PBE run on Fe2Ni3Zn (space group P4/mmm) finished: net spin moment = 1.09 Bohr magnetons per atom
PBE run on ZnCdSe2 (space group R3m) (remark: doubtful) finished: low-frequency dielectric constant = 11.9
PET-OMat-S (machine-learned potential) run on Ni2Rh2LaSm (space group Imm2) finished: formation energy per atom = -0.54 eV/atom
LDA run on Al6CuPt2Ti3 (space group Imm2), +1% biaxial strain in the (010) plane finished: lattice constant a = 3.880 Å, unit-cell edge length b = 3.868 Å, unit cell dimension c = 23.50 Å, theoretical density = 7.148 g/cc, mean nearest-neighbor separation = 2.664 Å, d_min(Pt–first shell) = 2.594 Å
PET-OMat-S (machine-learned potential) run on In2GeGa2Te5 (space group R3m) (remark: without LO-TO splitting) finished: highest-frequency Γ mode without LO–TO splitting = 145 cm^-1
PBE+D3(BJ) run on Ga4S3Te3 (space group Cm), on the lattice of In4S3Te3 finished: mean nearest-neighbor separation = 2.453 Å, average Ga-site bond length (first coordination sphere) = 2.757 Å
PBEsol run on Al4Ni3 (space group C2/m), +0.5% uniaxial strain along [010] finished: V/N = 14.0 A^3/atom
LDA run on CrAgCs2Cl6 (space group P-3m1), +2% uniaxial strain along [11-20] finished: net spin moment = 0.30 Bohr magnetons per atom
RPBE run on B2 MnHg finished: formation energy per atom = -0.07 eV/atom [measured: formation enthalpy = -1 kcal/mol]
AM05 run on ZrN (space group P63/mmc), +1.6% biaxial strain in the (0001) plane (remark: doubtful) finished: mean Fermi velocity ⟨vF⟩ = 4.676 10⁵ m/s
LDA run on SnSSe, sheet finished: lowest Γ-point phonon frequency excluding acoustic modes (imaginary reported as negative) = 141.6 cm^-1
r²SCAN+rVV10 run on CdI2 (space group R-3m) finished: theoretical Eg (direct) = 2.861 eV [measured: CdI2 (P63mc): smallest direct gap = 3.8 eV (at an unstated temperature, by optical reflectivity, on a single crystal)]
GFN1-xTB (tight binding) run on AlIn5N6 (space group R3), -3.6% biaxial strain in the (0001) plane, other dimensions held finished: energy difference ΔE with respect to the unstrained lattice = 26.39 meV per atom, average in-plane normal stress (+ tensile, − compressive) = -7.719 GPa
TPSS run on cadmium telluride (space group P63/mmc) (remark: doubtful) finished: DOS near EF (about ±0.4 eV) = 0.181 states/eV per atom
GFN1-xTB (tight binding) run on TiSi3C4 (space group P3m1) finished: bulk modulus K = 189 GPa
PBE run on rock-salt RbBr (space group Fm-3m), +2% biaxial strain in the (001) plane finished: hole effective mass mh* harmonically averaged over directions = 1.627 m₀, energy difference ΔE with respect to the unstrained lattice = 2.892 meV per atom, average in-plane normal stress (+ tensile, − compressive) = 0.515 GPa